Within vdW-DF-cx, MgY3Sn2 [P4/mmm] is found to have a V/N of 26.0 Å3/atom. As6Ga7Sb [R3m] (+1% biaxial strain in the (0001) plane) was studied in PET-OMat-S (machine-learned potential), where its V/N equals 25.1 Å3/atom. Within PET-OMat-S (machine-learned potential), D022 zirconium trialuminide [I4/mmm] is found to have a V/N of 17.6 Å3/atom. Al6BP7 [R3m] was studied in r2SCAN meta-GGA, where its V/N equals 19.3 Å3/atom. Within r2SCAN meta-GGA, KNaSe [P4/nmm] is found to have a V/N of 28.8 Å3/atom. In experiments on KNaSe (Pnma), the volume is 28.00 Å³/atom (diffraction). AlC2Hf5 [P-6m2] was studied in vdW-DF2, where its V/N equals 18.1 Å3/atom. Within DFT (PBEsol), GaGeMn6 [P4/mmm] (remark: not the ground state) is found to have a V/N of 11.6 Å3/atom. CuAlO2 (cuprous aluminate) [Pna21] was studied in HSE06 hybrid DFT, where its V/N equals 11.1 Å3/atom. As measured, CuAlO2 (R-3m) has a volume of 10.04 Å³/atom (diffraction). Within HISS, Al2B2Nb3W [P3m1] is found to have a V/N of 14.5 Å3/atom. Within DFT (PBEsol), Mg2S3TeZn2 [R3m] is found to have a V/N of 23.1 Å3/atom. Within DFT (PBEsol), Pb7STe6 [C2/m] (-0.5% biaxial strain in the (001) plane) is found to have a V/N of 31.9 Å3/atom. Within DFT (PBEsol), YFeIrSi2 [I-4m2] (+2% biaxial strain in the (001) plane) is found to have a V/N of 15.8 Å3/atom. Within HSE06 hybrid DFT, O8P2RbTa [C2/m] (+1.5% uniaxial strain along [001]) is found to have a V/N of 16.6 Å3/atom. HoNaO2 [C2/m] (P2/m order with 50% unlike pairs) was studied in r2SCAN meta-GGA, where its V/N equals 13.7 Å3/atom. Co7Ti [P-6m2] (-1.5% biaxial strain in the (0001) plane) was studied in MEAM (force field), where its V/N equals 11.2 Å3/atom. Within vdW-DF3-opt2, MnZnZr2 [P4/mmm] (at 7.5 GPa) is found to have a V/N of 16.1 Å3/atom.